We ran GGA-PBEsol on InGa3AlN5 (R3m) (+1.6% biaxial strain in the (0001) plane) and found that its E(ε) − E(0) is 7.127 meV per atom and its average of the two in-plane principal stresses (tension taken as positive) is 5.809 GPa.

We ran GGA-PBEsol on the rubidium iridium selenide RbIrSe2 (R-3m, #166) and found that its calculated smallest direct gap is 1.064 eV.

When RbBr3 (P-1) is calculated with r²SCAN, the lowest q = 0 optical phonon frequency ν_opt (minus sign if imaginary) is 20.55 1/cm.

We ran GGA-PBEsol on Ti2MoCr intermetallic (Fm-3m, #225) (remark: not the ground state) and found that its lowest q = 0 optical phonon frequency ν_opt (minus sign if imaginary) is 145.4 1/cm.

We ran r²SCAN on the calcium aluminum selenide Ca3Al2Se6 (R3, #146) and found that its cell volume per atom is 28.5 Å³/atom.

When Ir2Au intermetallic (I4/mmm, #139) (on the lattice of Ir2Pt) is calculated with r²SCAN, the average DOS within approximately ±0.2 eV of the Fermi level is 0.963 states/eV per atom, the mean magnitude of the group velocity on the Fermi surface is 4.184 10⁵ m/s, the orientationally averaged unscreened plasma frequency is 6.287 eV, the free-carrier plasma energy in the ab plane is 6.252 eV, the Drude plasma energy ħω_p along the c axis is 6.358 eV and the bulk resistivity × MFP, directional mean is 6.493 10⁻¹⁶ Ω m².

When MnPt5 intermetallic (P4/mmm, #123) is calculated with HSE (remark: not the ground state), the cell volume per atom is 15.2 Å³/atom.

We ran GGA-PBEsol on Hf3NbC4 (Pm-3m) and found that its polycrystalline Poisson's ratio ν (Hill average) is 0.201, its longitudinal acoustic velocity (polycrystalline average) is 6.721 km/s, its aggregate shear-wave velocity V_S is 4.111 km/s and its θ_D from the mean sound velocity is 592.2 K.

We ran PBEsol+D3(BJ) on the cesium magnesium chloride Cs2MgCl4 (I4/mmm, #139) and found that its cell volume per atom is 29.2 Å³/atom. In experiments on Cs2MgCl4 (Pnma), the volume is 34.72 Å³/atom (diffraction).

When Mg3AuZn2 intermetallic (P4/mmm, #123) is calculated with PET-MAD-S 1.6 (machine-learned potential), the cell volume per atom is 17.3 Å³/atom.

We ran revTPSS on the manganese zinc cobalt selenide MnZnCo2Se4 (P-42m, #111) (remark: doubtful: it includes the strain energy of another functional's geometry) and found that its MnCo3Se4–MnZn3Se4 mixing energy (P-43m endmembers as reference) is 45.20 meV per atom.

When Sr2Cr3As2O2 (I-4m2, #119) (-2% biaxial strain in the (001) plane) is calculated with r²SCAN, the ε_⊥ (normal to the (001) plane) is 2.575 %.

We ran GGA-PBEsol on the rubidium lanthanum bismuth sulfide Rb2LaBiS4 (P2/m, #10) and found that its calculated band gap is 1.96 eV.

When half-Heusler ScPtSb (F-43m, #216) (-3% biaxial strain in the (110) plane) is calculated with PET-MAD-S 1.6 (machine-learned potential), the average κ_L at 300 K is 14.40 W m-1 K-1 and the average κ_L at 300 K (isotopically pure) is 14.49 W m-1 K-1.

When Sn4S2SeTe (P4mm, #99) is calculated with v2-sregTM (remark: doubtful: the gap is so narrow that the bands may be crossed or inverted), the calculated smallest direct gap is 0.187 eV.

When Ca4Sn2Se5S (C2) is calculated with GGA-PBEsol, the cell volume per atom is 25.4 Å³/atom.

When the nickel indium antimonide Ni6InSb (P-6m2, #187) is calculated with HSE, the longitudinal acoustic velocity (polycrystalline average) is 5.263 km/s, the aggregate shear-wave velocity V_S is 2.650 km/s and the θ_D from the mean sound velocity is 381.5 K.

When Zn2SnSe4 (P-42m) is calculated with GGA-PBEsol, the calculated band gap is 0.35 eV.

When the barium platinum oxide Ba2PtO4 (Cmmm, #65) is calculated with SevenNet-l3i5 (machine-learned potential), the cell volume per atom is 20.2 Å³/atom.

When Sn3Si5GeC3 (Cm) (+1.5% biaxial strain in the (001) plane) is calculated with HSE, the calculated band gap is 0.20 eV.

When cesium hexafluoroaurate (R-3, #148) (-2% biaxial strain in the (10-10) plane) is calculated with GGA-PBEsol, the lowest q = 0 optical phonon frequency ν_opt (minus sign if imaginary) is 49.88 1/cm, the average electronic part of the relative permittivity is 2.515 and the isotropically averaged refractive index n(λ → ∞) is 1.586.

When V3Cr5 intermetallic (P4/mmm, #123) is calculated with PET-OMat-S (machine-learned potential), the cell volume per atom is 12.1 Å³/atom.

When Sc2Ir3Zn intermetallic (P-3m1, #164) is calculated with GGA-PBEsol (remark: without LO-TO splitting), the highest phonon wavenumber at q = 0 (without LO–TO splitting) is 292 1/cm.

When AlNiP (I4/mmm) is calculated with GGA-PBEsol, the cell volume per atom is 13.0 Å³/atom.